Crystal	Space group	System	expt.	Method	Remark	Magnetic moment per atom [Bohr magnetons per atom]
Na₂Cu₂MoO₆	C2	-	-	r2SCAN+rVV10	-	0.00
WTi₃O₈	C2/m	under biaxial strain of +1% in the (001) plane	-	r²SCAN	-	0.17
SrFe2Bi2	I4/mmm	-	-	rSCAN	-	1.06
HfVCSi	R3m	-	-	r2SCAN+D3(BJ)	-	0.22
SbFeO3	R3c	+0.5% biaxial strain in the (0001) plane	-	LDA+U	-	0.00
rock-salt chromium mononitride	-	-	-	GGA-PBEsol	not the ground state	0.92
LiMnPO₄ (LMP)	I4̄	-	-	GGA-PBE	-	0.71
FeGa₂S₄ (iron thiogallate)	P4̄2m	-	-	GGA-PBE	not the ground state	0.57
CoCrCl₆	-	two-dimensional structure, uniaxial Δa/a0 = +2%, with a the shortest lattice vector	-	GGA-PBEsol	-	0.38
Pt₂NiZn	C2/m	with the lattice vectors of Pt₂NiCd	-	LDA	-	0.05
YbReMnSb₂	P3m1	at 2 gigapascals	-	MS2	4f moments left out	0.49
CoPtFe2	P2/m	-	-	WC	-	1.85
Fe₄RhCo₃	P4/mmm	under biaxial strain of -2.4% in the (001) plane	-	LDA	-	2.09
Li₂CoMn₃O₈	R3m	(0001) in-plane biaxial strain of +1%, no out-of-plane cell relaxation	-	GGA-PBEsol	-	0.43
MnFePtNi	Pmmm	-1.5% axial strain in the [100] direction	-	GGA-PBE	-	1.82
Ti₂TaVO₈	Pmm2	shear strain of +1.5% between the [100] and [001] directions	-	GGA-PBE	-	0.13
VCr₂Sn	Fm3̄m	-	-	GGA-PBEsol	doubtful	0.73
Ba₃MnPtO₆	R3̄c	-	-	r²SCAN	-	0.46
Cs₂CuF₆	Fm3̄m	under biaxial strain of -3% in the (001) plane	-	rSCAN	-	0.11
Mn₂AlSb	P2₁	under biaxial strain of +1.6% in the (100) plane	-	GGA-PBE	-	1.07
CdFeTe₂	P4̄m2	under biaxial strain of +2% in the (001) plane	-	GGA-PBEsol	-	0.00
LaNi5	P6/mmm	on the lattice of LaZn5	-	GGA-PBEsol	-	0.28
Heusler FeCo₂Ge	-	-	saturation moment per atom 1.42 μB (polycrystal, saturation magnetisation at 5 K)	PW91	-	1.40
HfVN2F2	Pm	-	-	RPBE	-	0.17